Simulation summary

| Crystal | Symmetry | Case | Method | Remark | V/N [Å3/atom] | measured |
|---|---|---|---|---|---|---|
| Ag1 Ba1 Se3 Y1 | #63 | - | WC | - | 26 | volume = 26.36 Å³/atom (diffraction) |
| Cl6 Rb1 Sr1 Tl1 | #149 | - | r²SCAN+D4 | - | 34 | - |
| Fe1 Ge1 K2 Te4 | #121 | +0.5% uniaxial deformation along [001] | r²SCAN+rVV10 | - | 32 | - |
| Ag1 Au2 Sn2 | #164 | - | SOGGA | - | 21 | - |
| Hf3 Se8 Sn1 | #3 | - | DFT (PBEsol) | - | 25 | - |
| Y2In3Al3 | Pmmm | - | MS-PBEl | - | 22 | - |
| SnGeSiO6 | P312 | -1.5% biaxial strain in the (0001) plane | optB88-vdW | - | 10 | - |
| FrLaO2 | P63/mmc | - | DFT (PBEsol) | - | 21 | - |
| GeSi3 | P2/m | - | optPBE-vdW | - | 21 | - |
| PtPd | Pmmn | - | SCAN | - | 15 | - |
| Ir5 Ta3 | #38 | pressure: 3 GPa | r²SCAN+SOC | - | 15 | - |
| Cd1 Mg1 Se1 Te1 | #160 | pressure: 4 GPa | MS0 | - | 28 | - |
| Ba3PtN | Pm-3m | - | PET-OMAD-S (machine-learned potential) | - | 30 | - |
| TiMoC2 | R3m | - | SevenNet-0 (machine-learned potential) | - | 10 | - |
| carborundum | #44 | - | Tersoff (force field) | - | 10 | SiC (R3m): volume = 10.35 Å³/atom (diffraction) |
| Ag1 Br4 In1 | #82 | pressure: 3 GPa | PBEsol+D3(BJ) | doubtful: it relaxed to a cell whose proportions differ from the given one's by over 8% | 26 | - |
| platinous sulfide | #84 | (001) in-plane biaxial strain of -0.75% | HSE06 hybrid DFT | - | 17 | unstrained PtS (P42/mmc): volume = 18.36 Å³/atom (diffraction) |
| dicobalt boride | #140 | (001) in-plane biaxial strain of -0.8% | r2SCAN meta-GGA | - | 9 | unstrained Co2B (I4/mcm): volume = 8.85 Å³/atom (diffraction) |
| InAl3P2Sb2 | Cmm2 | - | r2SCAN meta-GGA | - | 26 | - |
| Nb4 Si4 Ta1 Ti3 | #12 | - | r²SCAN+SOC | - | 16 | - |
| Ga2 Mg1 Sr1 Zn1 | #119 | (110) in-plane biaxial strain of +1.5% | r2SCAN meta-GGA | - | 22 | - |
| Al1 O3 Sb1 | #160 | - | DFT (PBEsol) | - | 11 | - |
| Ag2 Cu2 Te4 Ti1 | #121 | (001) in-plane biaxial strain of +0.75% | DFT (PBEsol) | - | 26 | - |
| Al1 Ga1 N1 P1 | #156 | -0.75% uniaxial deformation along [11-20] | optB88-vdW | - | 16 | - |